First-principles data

| crystal | symmetry | case | method | remark | E_f [eV atom⁻¹] | measured |
|---|---|---|---|---|---|---|
| orthorhombic Cs2CuCl4 | Pnma | - | revPBE | - | -1.38 | - |
| orthorhombic SiP | Cmc21 | - | RPBE | it relaxed far from the starting structure | -0.19 | formation enthalpy = -15 kcal/mol |
| C14 TiCr2 | P63/mmc | - | HSE06+D3 | - | 0.54 | - |
| tetragonal Y2Fe14B | P42/mnm | - | PBE0 | - | -0.07 | - |
| K2SO4 | Pnma | - | r2SCAN | - | -2.05 | formation enthalpy = -343 kcal/mol, or -2.12 eV/atom (298 K) |
| B2 LuPd | - | - | rev-vdW-DF2 | - | -0.93 | - |
| cubic LuIr2 | Fd-3m | - | rev-vdW-DF2 | - | -0.79 | - |
| Ba2BiInSe5 | Cmc21 | - | r²SCAN+D4 | - | -1.45 | - |
| MnGeO3 | Pbca | - | r²SCAN+U | - | -1.99 | - |
| orthorhombic CsPbBr3 | Pnma | - | vdW-DF2 | it relaxed far from the starting structure | -1.42 | - |
| KIO4 | I41/a | - | r²SCAN, corrected for spin-orbit coupling | - | -0.74 | formation enthalpy = -0.80709 eV/atom (298 K) |
| perovskite KCuF3 | I4/mcm | - | vdW-DF2 | - | -2.39 | - |
| double perovskite Ba2EuSbO6 | - | - | HSE06 | - | -2.55 | - |
| hexagonal LaCu2 | P6/mmm | - | PBE | - | -0.22 | - |
| monoclinic KCu3S2 | C2/m | - | optB86b-vdW | - | -0.52 | - |
| hexagonal IrSi3 | P63mc | - | r²SCAN+rVV10, corrected for spin-orbit coupling | - | 0.10 | - |
| delafossite CuAlO2 | R-3m | - | r²SCAN+D3 | - | -2.30 | - |
| rhombohedral Bi2Se3 | - | at the r2SCAN+rVV10 geometry | RPA | - | -0.41 | formation enthalpy = -33.9 kcal/mol, or -0.294 eV/atom (298 K, vapour pressure) |
| beta-MnS | F-43m | - | SCAN | - | -1.05 | formation enthalpy = -47.6 kcal/mol, or -1.03 eV/atom (β, sphalerite, 298 K) |
| monoclinic NaB3O5 | P21/c | - | revTPSS | - | -2.38 | formation enthalpy = -2299.1 kJ/mol, or -2.6476 eV/atom (monoclinic, 298 K) |
| tetragonal Li2PbGeS4 | I-42m | - | r²SCAN+rVV10, corrected for spin-orbit coupling | - | -0.92 | - |
| rock salt LaSb | Fm-3m | - | HSE06 | - | -1.52 | formation enthalpy = -261.1 kJ/mol (300 K, direct-reaction isoperibol calorimetry) |
| orthorhombic SrGa2S4 | Fddd | - | r²SCAN+D3 | - | -1.40 | - |
| cubic Ni2TiIn | Fm-3m | - | HSE06 | - | -0.36 | formation enthalpy = -0.2954 eV/atom (298 K, direct reaction calorimetry) |